Computed values

| compound | symmetry | case | theory | remark | result | experiment |
|---|---|---|---|---|---|---|
| Ga₃PAs₂ | Cm | uniaxial strain ∥ [001]: +2.4% | GFN1-xTB (tight binding) | - | strain energy per atom 3.129 meV per atom; tension-positive uniaxial stress 1.804 GPa | - |
| CsHgNiF₆ | Imma | - | PBE+U | - | volume 17.3 A^3/atom | - |
| Cs₄RhCuC₄ | P-3m1 | (11-20) in-plane biaxial strain of +4.5%, no out-of-plane cell relaxation | vdW-DF | - | theoretical electronic band gap 0.84 eV | - |
| TaInF5 | Immm | - | DFT (r2SCAN) | doubtful: it includes the strain energy of another functional's geometry | heat of formation -2.32 eV atom⁻¹ | - |
| CsPbI₂Br | Pmmm | initial structure: P21/m | PBEsol+D3(BJ) | doubtful: it includes the strain energy of another functional's geometry | E − E(Pmmm) -0.17 meV per atom | - |
| Ba₂SrTi₃O₉ | Pmm2 | uniaxial strain ∥ [001]: -1.2% | DFT-PBE | - | longest Sr–neighbour distance in the first coordination sphere 3.453 angstrom; ⟨ε⊥⟩ 0.264 % | - |
| Zn₂In₂S₅ | - | freestanding sheet, biaxially strained in plane by +2% | PET-OMat-S (machine-learned potential) | - | strain energy per atom 5.658 meV per atom; average in-plane stress σ2D (+ tensile, − compressive) 2.992 N/m | - |
| hafnium diselenide | - | freestanding sheet | hybrid DFT (HSE06) | - | theoretical electronic band gap 1.18 eV | - |
| Nb2Mo3Co3 | Amm2 | - | DFT (r2SCAN) | - | D(E) averaged from about 0.2 eV below to about 0.2 eV above EF 1.171 states/eV per atom | - |
| cubic strontium titanium oxide | - | - | AM05 | without LO-TO splitting | highest Γ-point phonon frequency 529 cm⁻¹ | highest zone-centre phonon = 546 cm⁻¹ (cubic perovskite, earlier experimental reports) |
| hafnium nitride iodide | - | freestanding sheet | DFT (LDA) | - | average in-plane Young's modulus Y2D 160.3 N/m | - |
| Li₂Au₃Cl₆ | C2/m | at 4.5 GPa | revTPSS | doubtful | D(E) averaged from about 0.4 eV below to about 0.4 eV above EF 0.323 states/eV per atom | - |
| SnGe | P6₃mc | - | DFT-PBE | - | volume 30.1 A^3/atom | - |
| LN | C2/m | (010) in-plane biaxial strain of -2.25%, no out-of-plane cell relaxation | DFT-PBE | - | mean nearest-neighbor separation 1.959 angstrom; d_min(O–first shell) 1.938 angstrom; longest O–neighbour distance in the first coordination sphere 2.077 angstrom | - |
| Ba₂TiRuO₆ | P4/mmm | - | DFT-PBE | - | D(E) averaged from about 0.2 eV below to about 0.2 eV above EF 0.382 states/eV per atom; spin polarisation near the Fermi level 18.35 % | - |
| GeSi₃ | P-4m2 | - | DFT-PBE | - | theoretical electronic band gap 0.40 eV | - |
| GeSi₃C₃Sn | P3m1 | - | DFT (r2SCAN) | - | D(E) averaged from about 0.2 eV below to about 0.2 eV above EF 0.195 states/eV per atom | - |
| FeSe | P4/nmm | - | rev-vdW-DF2 | doubtful; without LO-TO splitting | highest Γ-point phonon frequency 335 cm⁻¹ | - |
| C15 LaRh₂ | - | - | PET-OMat-S (machine-learned potential) | - | volume 19.0 A^3/atom | volume = 18.49 Å³/atom (diffraction) |
| SrBeTiPb2 | P4/nmm | +1.5% biaxial strain in the (001) plane | DFT-PBE | doubtful | D(E) averaged from about 0.2 eV below to about 0.2 eV above EF 0.691 states/eV per atom; highest spin moment of any atom 1.043 Bohr magnetons; mean in-plane stress σ∥ (positive = tensile) 0.787 GPa | - |
| ScGa₂AlS₆ | R3 | - | DFT (LDA) | - | crystal density 3.712 g/cm3; mean nearest-neighbor separation 2.379 angstrom; cell parameter a 6.141 angstrom; cell length c 16.59 angstrom; average Sc-site bond length (6 nearest neighbors) 2.527 angstrom | - |
| SbVC₂ | R3m | - | r2SCAN+rVV10 | doubtful: the gap is so narrow that the bands may be inverted | hole effective mass (harmonic mean over directions) 0.580 m_e | - |
| CoCu | P6₃/mmc | - | EAM (force field) | - | elastic stiffness constant C44 59.61 GPa; Voigt-Reuss-Hill Poisson ratio ν_VRH 0.309; speed of sound (longitudinal, polycrystalline) 5.162 km/s; transverse elastic wave velocity in the polycrystal 2.712 km/s; θD from elastic constants 401.2 K | - |
| CaSn₃O₄ | - | freestanding sheet, biaxially strained in plane by +3% | DFT-PBE | - | mean nearest-neighbor separation 2.203 angstrom; thickness d from the bottommost to the topmost atom 2.167 angstrom; d_min(O–first shell) 2.133 angstrom; longest O–neighbour distance in the first coordination sphere 2.377 angstrom | - |